Simulation summary

Within PET-OMAD-S+D3(BJ) (machine-learned potential), trigonal Sn3ZrS4Se4 in P-3m1, trigonal is found to have a lowest q = 0 optical phonon frequency ν_opt (minus sign if imaginary) of 23.45 cm^-1.

monoclinic ordered Ga0.5Al1.5Se3 in Cm, monoclinic was studied in r²SCAN, where its average distance from the Se site to the atoms in its nearest-neighbour shell equals 2.510 Å.

monoclinic K3Mn2O2F7 in C2/c, monoclinic was studied in r²SCAN, where its max. atomic spin moment ms equals 2.580 μ_B.

Within r²SCAN, Cu3Au-type PtCu3 (remark: doubtful) is found to have an average Fermi velocity of 5.682 10⁵ m/s.

rhombohedral Li16Nb2N8O in R-3, rhombohedral (biaxial ε∥ = -0.8%, (0001) plane) was studied in PET-OMat-S (machine-learned potential), where its E_strain equals 0.623 meV/atom and its average of the two in-plane principal stresses (tension taken as positive) equals -1.285 GPa.

Within PBEsol, tetragonal LaYGa2O6 in P4/mmm, tetragonal is found to have a V/N of 11.2 Å³ per atom.

In the lab, CsMnI3 (P63/mmc) shows an ordered moment of 3.7 μB (for Mn, at a low temperature, by neutron scattering). Within PBE, hexagonal CsMnI3 in P63/mmc, hexagonal is found to have a max. atomic spin moment ms of 4.224 μ_B.

hexagonal Y2MnCoO6 in P-6m2, hexagonal was studied in PBE (remark: not the ground state; doubtful: it includes the strain energy of another functional's geometry), where its formation energy from the elements equals -2.42 eV per atom.

tetragonal PNbS4 in I-4, tetragonal (biaxial ε∥ = +2%, (001) plane) was studied in PBEsol, where its V/N equals 25.1 Å³ per atom.

Within LDA, rhombohedral SnC3Si in R3m, rhombohedral (at 8 gigapascals) is found to have an a-axis length of 3.144 Å, a c-axis lattice parameter of 38.77 Å, a calculated density of 5.488 g/cm3, a mean nearest-neighbor separation of 1.830 Å, a d_min(Si–first shell) of 1.808 Å and a distance from silicon to the furthest atom in its first coordination sphere of 1.922 Å.

Al3As2Sb in P3m1 was studied in PBEsol, where its elastic-constant Debye temperature TD equals 338.4 K and its directional harmonic mean hole mass ⟨1/mh*⟩⁻¹ equals 0.228 m_0.

Experiment gives ZnSe (zincblende, F-43m) a hole mass of 0.6 m_e. Within PBE, hexagonal ZnSe in P63mc, hexagonal is found to have a directional harmonic mean hole mass ⟨1/mh*⟩⁻¹ of 0.233 m_0.